Simulation summary

Task: estimate the LDA result for Pd₃WSe₅ (#146) (remark: doubtful: it includes the strain energy of another functional's geometry).
Answer: formation energy per atom -0.06 eV/atom

Q: What does SevenNet-0 (machine-learned potential) give for K₂SnH₅F (#107) (remark: without LO-TO splitting)?
A: The top zone-centre optical mode is 1498 cm^-1.

Q: What does PBEsol give for Co₂Ga₃ (#164)?
A: The mean atomic volume is 13.5 Å3/atom.

Q: What does r2SCAN give for Hf₂Ti₂Mn₃Ir (#47) ((100)-plane biaxial strain: -0.8%) (remark: doubtful)?
A: The net magnetization is 0.17 μB/atom.

As measured, C4H3BrN2 (P21/c) has a volume of 12.61 Å³/atom (193 K, diffraction).
Task: estimate the r²SCAN+D4 result for C₄H₃BrN₂ (#14).
Answer: mean atomic volume 12.3 Å3/atom

Task: estimate the HSE06 result for In₃Ga₃NP₄As (#1) ((010)-plane biaxial strain: -1.5%).
Answer: calculated band gap 1.09 eV

Task: estimate the PBEsol result for YTi₂Al₄ (#139).
Answer: mean atomic volume 18.0 Å3/atom

Task: estimate the PET-OMat-S (machine-learned potential) result for TiRu3 (Pm-3m).
Answer: G_VRH 92.95 GPa, modulus of elasticity (Hill average) 244.5 GPa, stiffness matrix element C11 303.7 GPa, stiffness matrix element C12 179.0 GPa, stiffness matrix element C44 121.5 GPa and ν_VRH 0.315

Q: What does LDA give for Mg₂SnCdS₄ (#12)?
A: The effective mass of electrons is 0.30 m_0.

Task: estimate the HSE06 result for Zn2AlPN4 (I-4).
Answer: calculated band gap 4.42 eV

Task: estimate the rMS-RPBEl result for Pb₂CrWO₆ (#225) (ε_[110] = +1.6%, uniaxial).
Answer: near-Fermi-level density of states (DOS, window half-width ≈ 0.2 eV) 0.215 states/eV per atom, spin polarization ratio near the Fermi energy -98.06 % and largest atomic spin magnetic moment 2.544 Bohr magnetons

Q: What does PET-OMAD-S+D3(BJ) (machine-learned potential) give for La₃TaS₇ (#63) ((001)-plane biaxial strain: +1%)?
A: The mean atomic volume is 22.5 Å3/atom.

Task: estimate the SCAN result for MgAuBi (#194).
Answer: near-Fermi-level density of states (DOS, window half-width ≈ 0.2 eV) 0.420 states/eV per atom

Q: What does HSE06 give for BSb (boron antimonide) (#136) (shear strain of +1.2% between the [110] and [001] directions)?
A: The calculated band gap is 1.13 eV.

Task: estimate the PET-OMat-S+D3(BJ) (machine-learned potential) result for Mo3S4Te2 (P3m1).
Answer: formation energy per atom -0.70 eV/atom

Experiment gives AgInSe2 (I-42d) a band gap of 1.22 eV (chalcopyrite, 300 K, optical absorption).
Q: What does evGW0@r²SCAN give for chalcopyrite silver indium selenide (#122)?
A: The calculated band gap is 0.72 eV.